Calculated properties

Ga3Al2P2Sb3 (R3m), +0.5% biaxial strain in the (0001) plane by DFT-HSE06 (remark: without LO-TO splitting) -> highest optical phonon frequency at Γ 389 cm-1
In7P3As4 (R3m) by PET-OMAD-S (machine-learned potential) (remark: without LO-TO splitting) -> highest optical phonon frequency at Γ 320 cm-1
Nb2PtAl3 (Cmmm), +2% equibiaxial strain in (001) by HISS (remark: without LO-TO splitting) -> highest optical phonon frequency at Γ 355 cm-1
β-tin (I41/amd), +2% equibiaxial strain in (110) by GFN1-xTB (tight binding) (remark: without LO-TO splitting) -> highest optical phonon frequency at Γ 204 cm-1; vs measured: Sn (β-Sn, I41/amd): highest zone-centre phonon 126.6 cm⁻¹ (Γ5 mode, zero-pressure value of fit to pressure data, Raman spectroscopy)
Co4HfNbSi4 (Cmmm), uniaxially strained by +0.8% along [100] by DFT-PBEsol (remark: without LO-TO splitting) -> highest optical phonon frequency at Γ 549 cm-1
TiAg2 (Cmmm) by DFT-PBEsol (remark: without LO-TO splitting) -> highest optical phonon frequency at Γ 228 cm-1
LaCuAuGe2 (I-4m2) by DFT-PBEsol (remark: without LO-TO splitting) -> highest optical phonon frequency at Γ 246 cm-1
Al4P2AsSb (Amm2) by DFT-PBEsol (remark: without LO-TO splitting) -> highest optical phonon frequency at Γ 412 cm-1
Sc6AlGaSi4 (C2/m) by PET-OMAD-S (machine-learned potential) (remark: without LO-TO splitting) -> highest optical phonon frequency at Γ 385 cm-1
Pd2NiSn4 (R-3m) by DFT-r2SCAN (remark: without LO-TO splitting) -> highest optical phonon frequency at Γ 239 cm-1
In4GaP2Sb3 (R3m), +2.4% equibiaxial strain in (0001) by PET-OMat-S (machine-learned potential) (remark: without LO-TO splitting) -> highest optical phonon frequency at Γ 287 cm-1
GaAl3Sb3As (Pmm2), +1.5% equibiaxial strain in (100) by BEEF-vdW (remark: without LO-TO splitting) -> highest optical phonon frequency at Γ 323 cm-1
Rb2CdO2 (I4/mmm) by DFT-r2SCAN (remark: without LO-TO splitting) -> highest optical phonon frequency at Γ 633 cm-1
2H-ScCuO2 (P63/mmc) by DFT-PBEsol (remark: without LO-TO splitting) -> highest optical phonon frequency at Γ 741 cm-1
SnSi6C2Ge5 (R3m) by DFT-PBEsol (remark: without LO-TO splitting) -> highest optical phonon frequency at Γ 730 cm-1
W3VCN (Imm2) by MACE-MPA-0 (machine-learned potential) (remark: without LO-TO splitting) -> highest optical phonon frequency at Γ 553 cm-1
BaAgAuS2 (Cmme) by DFT-PBEsol (remark: without LO-TO splitting) -> highest optical phonon frequency at Γ 342 cm-1
TaVN (P31m) by MACE-MPA-0 (machine-learned potential) (remark: without LO-TO splitting) -> highest optical phonon frequency at Γ 496 cm-1
PbZn3Se2STe (Cm), on the lattice of CdZn3Se2STe by DFT-PBEsol (remark: doubtful: this method may have relaxed the cell to another structure than the given one; without LO-TO splitting) -> highest optical phonon frequency at Γ 271 cm-1
RbKAg2Te2 (P-3m1) by vdW-DF3-opt2 (remark: without LO-TO splitting) -> highest optical phonon frequency at Γ 139 cm-1
4H-germanium, +1.2% equibiaxial strain in (11-20) by DFT-r2SCAN (remark: without LO-TO splitting) -> highest optical phonon frequency at Γ 291 cm-1; vs measured: unstrained Ge (diamond cubic, Fd-3m): highest zone-centre phonon 300.5 cm⁻¹ (300 K, micro-Raman spectroscopy)
MnGe (manganese monogermanide) (P6/mmm), lattice fixed to that of MnSn by DFT-r2SCAN (remark: without LO-TO splitting) -> highest optical phonon frequency at Γ 289 cm-1
TiNiAl (P63/mmc) by DFT-r2SCAN (remark: without LO-TO splitting) -> highest optical phonon frequency at Γ 365 cm-1
Sc2HfN2 (R-3m) by DFT-PBEsol (remark: without LO-TO splitting) -> highest optical phonon frequency at Γ 524 cm-1